Computed values

* tetragonal barium lead telluride (Ba4PbTe5) (I4/mmm, #139): HSE12s calculated VBM–CBM gap 1.88 eV
* trigonal magnesium zirconium antimonide (MgZrSb2) (P-3m1, #164): optB86b-vdW calculated VBM–CBM gap 0.00 eV
* Ni7In3 (C2/m), (010) surface, 3.8 Å film: HSE06 calculated VBM–CBM gap 0.00 eV
* tetragonal Si4CGe3(100) surface (I-42m, #121), 13.1 Å film: HSE06 calculated VBM–CBM gap 0.45 eV
* trigonal RaCoO6At(11-20) surface (P312, #149), 10.4 Å film: SCAN+rVV10 calculated VBM–CBM gap 0.61 eV
* tetragonal Y3Te2Se(110) surface (I4/mmm, #139), 8.9 Å film: HISS calculated VBM–CBM gap 0.00 eV
* rhombohedral intermetallic V3Ru3Ga2 (R3m, #160): HSE06 calculated VBM–CBM gap 0.00 eV
* tetragonal hafnium germanide (Hf3Ge2) (P4/mbm, #127), (101) face, 9.7 Å film: r2SCAN+SOC calculated VBM–CBM gap 0.00 eV [experiment: bulk Hf3Ge2 (P4/mbm): band gap = 0 eV (metallic, no gap)]
* orthorhombic intermetallic Ca2Pd3(110) surface (Cmce, #64), 7.0 Å film: r2SCAN calculated VBM–CBM gap 0.00 eV
* Ga2AsSb (P21), (100) surface, 3.8 Å film: PBEsol calculated VBM–CBM gap 0.00 eV [experiment: bulk GaAs0.5Sb0.5 (alloy, F-43m): band gap = 0.81 eV]
* Ti3Fe2Pd, (110) film, about 8 Å thick (on the ordered crystal's own axes), with Mn for the outermost Fe: HSE06 calculated VBM–CBM gap 0.00 eV
* intermetallic Ta4W, (100) slab, about 7 Å thick ({210} on the underlying cubic axes), with Mo for the outermost Ta: HSE06 calculated VBM–CBM gap 0.00 eV
* tetragonal Sc4AsTe3(100) surface (I4/mmm, #139), 14.2 Å film: LDA calculated VBM–CBM gap 0.00 eV
* tetragonal intermetallic Mn2FeCo(100) surface (I4/mmm, #139), 6.9 Å film: HSE06 calculated VBM–CBM gap 0.00 eV
* trigonal Sr2Ag2PBi(11-20) surface (P3m1, #156), 9.3 Å film: HISS calculated VBM–CBM gap 1.29 eV
* tetragonal intermetallic TiVW(100) surface (P4/nmm, #129), 7.7 Å film: HSE06 calculated VBM–CBM gap 0.00 eV
* orthorhombic ordered Mg0.5Hg0.5Te(100) surface (Pmn21, #31), 6.9 Å film: HSE06 calculated VBM–CBM gap 2.22 eV
* tetragonal PbB2Se4(100) surface (I422, #97), 7.4 Å film: LDA calculated VBM–CBM gap 1.50 eV
* orthorhombic scandium aluminum indium nitride (Sc4AlInN6) (Cmmm, #65): HSE06 calculated VBM–CBM gap 1.44 eV
* SrCaIn2Al2Se8 (P422): M06-SX calculated VBM–CBM gap 2.72 eV
* orthorhombic NiSbAs (Pmn21, #31): HSE03+SOC calculated VBM–CBM gap 0.00 eV
* tetragonal Na2LiPSe4(100) surface (I-4, #82), 7.1 Å film: PBEsol calculated VBM–CBM gap 1.89 eV
* rock-salt CrN(001) surface (Fm-3m, #225), 18.2 Å film: HSE03 (remark: not the ground state) calculated VBM–CBM gap 0.00 eV
* tetragonal intermetallic CaCu2Al2(100) surface (I4/mmm, #139), 8.3 Å film: HSE06 calculated VBM–CBM gap 0.00 eV